Mo$_2$NbTaS$_8$ [#44], ε$_{biax}$ = +1% in the (010) plane | rev-vdW-DF2 | strain energy per atom 3.043 meV atom⁻¹ | average of the two in-plane principal stresses (tension taken as positive) 2.607 GPa
WTiO$_5$ [#107], pressure: 6 GPa | DFT (PBE) | a 5.146 Å | cell length c 8.973 Å | crystallographic density D$_x$ 4.356 g/cm³ | average distance from each atom to its closest neighbor 1.839 Å | average distance from the Ti site to its 5 nearest neighbors 1.869 Å
CrNbCN [#156] | WC | DOS near E$_F$ (about ±0.2 eV) 0.233 states/eV per atom | Fermi velocity averaged over the Fermi surface 2.588 10⁵ m/s
Mg$_3$HgS$_3$Te [#8] | PBE+D3 | formation enthalpy -1.08 eV per atom
infinite-layer FeCaO$_2$ [#123] | RPBE | DOS near E$_F$ (about ±0.2 eV) 0.444 states/eV per atom | Fermi velocity averaged over the Fermi surface 3.412 10⁵ m/s | spin polarization ratio near the Fermi energy -67.25 % | largest atomic spin magnetic moment 2.773 μB
alpha-LiAlO2 [R-3m], at 12 GPa | DFT (PBE) | a 2.771 Å | cell length c 13.83 Å | crystallographic density D$_x$ 3.571 g/cm³ | average distance from each atom to its closest neighbor 1.937 Å | shortest Al–X distance (X in the first shell) 1.899 Å | maximum first-shell bond length around aluminum 1.899 Å [experimental value: LiAlO2 (α, R-3m) at ambient pressure: a = 2.8, c = 14.216 Å, density = 3.401 g/cm³]
In$_2$MgGeO$_6$ [#187] | rSCAN | calculated E$_g$ (direct) 0.706 eV
h-boron nitride [#194], ε$_{biax}$ = -1.2% in the (0001) plane | DFT-LDA | calculated E$_g$ (direct) 3.491 eV [experimental value: BN (hexagonal (h-BN), P63/mmc): smallest direct gap = 6.45 eV (film, doped, 300 K, photocurrent excitation spectroscopy)]
rutile-type zirconium dioxide [#136], ε$_{biax}$ = -0.75% in the (001) plane | PET-OMat-S+D3(BJ) (machine-learned potential) | cell volume per atom 12.8 Å^3/atom [experimental value: unstrained ZrO2 (P21/c): volume = 11.74 Å³/atom (diffraction)]
tin monosulfide (SnS), two-dimensional crystal, uniaxial strain ε$_{xx}$ = +0.8%, x ∥ shortest lattice vector | DFT (PBEsol) | strain energy per atom 0.234 meV atom⁻¹ | uniaxial stress as force per unit width (positive for tension) 0.231 N/m
VTa$_3$O$_{10}$ [#6], uniaxially strained by +1% along [100] | DFT (PBE) | cell volume per atom 13.8 Å^3/atom
Hf$_2$CaSrO$_6$ [#123], pressure: 6 GPa | DFT-LDA | a 5.669 Å | cell length c 4.008 Å | crystallographic density D$_x$ 7.487 g/cm³ | average distance from each atom to its closest neighbor 2.169 Å | shortest Ca–X distance (X in the first shell) 2.825 Å | maximum first-shell bond length around calcium 2.834 Å
Be [P63/mmc] | DFT (PBEsol) | crystallographic density D$_x$ 1.905 g/cm³ | average distance from each atom to its closest neighbor 2.208 Å | a 2.255 Å | cell length c 3.567 Å | average distance from the Be site to its 12 nearest neighbors 2.232 Å [experimental value: density = 1.85 g/cm³ (α), a = 2.28, c = 3.58 Å (hcp, 298 K)]
Al$_2$InP$_3$ [#156], pressure: 8 GPa | HSE06 hybrid DFT | calculated band gap 1.74 eV
TiMoTe4 [P-6m2] | rVV10 | a 3.699 Å | cell length c 13.96 Å | crystallographic density D$_x$ 6.567 g/cm³ | average distance from each atom to its closest neighbor 2.795 Å | shortest Te–X distance (X in the first shell) 2.788 Å | maximum first-shell bond length around tellurium 2.802 Å
SnGeSe2 [Pmn21], -0.8% biaxial strain in the (010) plane | rev-vdW-DF2 | a 4.001 Å | lattice parameter b 11.32 Å | cell length c 4.417 Å | crystallographic density D$_x$ 5.799 g/cm³ | average distance from each atom to its closest neighbor 2.690 Å | shortest Ge–X distance (X in the first shell) 2.587 Å